At the r2SCAN level, the hafnium tantalum tin boride Hf<sub>3</sub>TaSn<sub>2</sub>B<sub>6</sub> (#156) shows a bulk modulus of 176 GPa.
At the r2SCAN level, AlGe<sub>3</sub>V<sub>8</sub>O<sub>16</sub> (#115) shows a bulk modulus of 200 GPa.
At the r2SCAN level, the rhenium phosphide Re<sub>2</sub>P (#62) shows a bulk modulus of 316 GPa. Experiment gives Re2P (Pnma) a bulk modulus of 304 GPa (powder).
According to r2SCAN+D4, NbSb<sub>2</sub>O<sub>5</sub>Cl (#2) has a bulk modulus of 40 GPa.
According to r2SCAN, Li<sub>3</sub>Zr<sub>12</sub>O<sub>8</sub>N<sub>8</sub> (#10) has a bulk modulus of 131 GPa.
According to r2SCAN, Sc<sub>2</sub>B<sub>3</sub>C (#63) has a bulk modulus of 177 GPa.
According to r2SCAN, the lithium thorium germanide Li<sub>2</sub>ThGe<sub>2</sub> (#139) has a bulk modulus of 62 GPa.
According to PBEsol, Zr<sub>3</sub>InC<sub>2</sub>Sb (#160) has a bulk modulus of 130 GPa.
According to r2SCAN+rVV10, CuBe<sub>4</sub>BTe<sub>6</sub> (#21) has a bulk modulus of 66 GPa.
At the r2SCAN+U level, titania-B shows a bulk modulus of 198 GPa. In the lab, TiO2 (rutile, P42/mnm) shows a bulk modulus of 210 GPa.
According to r2SCAN, the hafnium iron iridium boride Hf<sub>2</sub>FeIr<sub>5</sub>B<sub>2</sub> (#127) has a bulk modulus of 277 GPa.
At the PBEsol level, the titanium sulfide Ti<sub>3</sub>S (#129) shows a bulk modulus of 118 GPa.
At the r2SCAN level, Sr<sub>2</sub>Ho<sub>3</sub>Ir<sub>4</sub>Ge<sub>4</sub>Si<sub>6</sub> (#127) shows a bulk modulus of 119 GPa.
According to r2SCAN, the lutetium yttrium molybdenum antimonide Lu<sub>3</sub>Y<sub>3</sub>MoSb<sub>2</sub> (#189) has a bulk modulus of 68 GPa.
According to r2SCAN+rVV10, CsAuSn14Te14 (I4/m) has a bulk modulus of 39 GPa.
At the r2SCAN+rVV10 level, the tin antimonide SnSb<sub>2</sub> (#164) shows a bulk modulus of 42 GPa.
At the PBEsol level, Ni<sub>3</sub>GeTe<sub>2</sub> (#194) shows a bulk modulus of 57 GPa.
At the r2SCAN level, NaMgZnBeScSe<sub>5</sub> (#6) shows a bulk modulus of 56 GPa.
According to r2SCAN, potassium tetratitanate (#165) has a bulk modulus of 98 GPa.
At the r2SCAN+rVV10 level, the barium scandium oxide Ba<sub>3</sub>Sc<sub>4</sub>O<sub>9</sub> (#148) shows a bulk modulus of 135 GPa.
According to r2SCAN, CaGa2O4 (Fd-3m) has a bulk modulus of 165 GPa.
According to r2SCAN+rVV10, (NH4)2InCl5·H2O (Pnma) has a bulk modulus of 20 GPa.
According to r2SCAN, the lithium vanadium oxide LiV<sub>3</sub>O<sub>4</sub> (#166) has a bulk modulus of 153 GPa.
At the r2SCAN level, the zirconium nitride Zr<sub>19</sub>N<sub>20</sub> (#87) shows a bulk modulus of 251 GPa.